[HSE06] Zn6CuMn in P4/mmm, -1% biaxial strain in the (001) plane: volume = 14.3 Å³ per atom
[r2SCAN] AlInSc2N4 in Cmmm, -3% biaxial strain in the (100) plane: length of lattice vector a = 6.400 angstrom, unit-cell parameter b = 8.664 angstrom, lattice constant c = 3.035 angstrom, crystallographic density D_x = 5.678 g cm⁻³, mean nearest-neighbor separation = 2.127 angstrom, shortest Sc–neighbor distance in the first coordination shell = 2.173 angstrom
[r2SCAN] Zr2HfC2 in R-3m, on the lattice of HfTi2C2: intrinsic resistivity at 300 K = 14.6 μΩ cm
[rev-vdW-DF2] BaPAs in P21/m: volume = 28.1 Å³ per atom
[MACE-MPA-0 (machine-learned potential)] Ni2TiLa in Amm2 (remark: doubtful: it relaxed to a cell whose proportions differ from the given one's by over 8%): volume = 18.6 Å³ per atom
[rVV10] BeSe in P4/nmm: computed band gap E_g = 2.61 eV [lab value: BeSe (F-43m): band gap = 4.0 eV]
[PET-OMat-S (machine-learned potential)] HfZrTi2P2 in I4mm: polycrystalline shear modulus in the Voigt-Reuss-Hill approximation = 94.78 GPa, VRH Young's modulus = 235.4 GPa, elastic tensor component C11 = 238.0 GPa, elastic tensor component C12 = 133.6 GPa, elastic tensor component C13 = 81.47 GPa, elastic tensor component C33 = 297.4 GPa
[r²SCAN+D3(BJ)-ATM] CuPd in R-3m: computed band gap E_g = 0.00 eV [lab value: CuPd (Pm-3m): band gap = 0 eV (metallic, no gap)]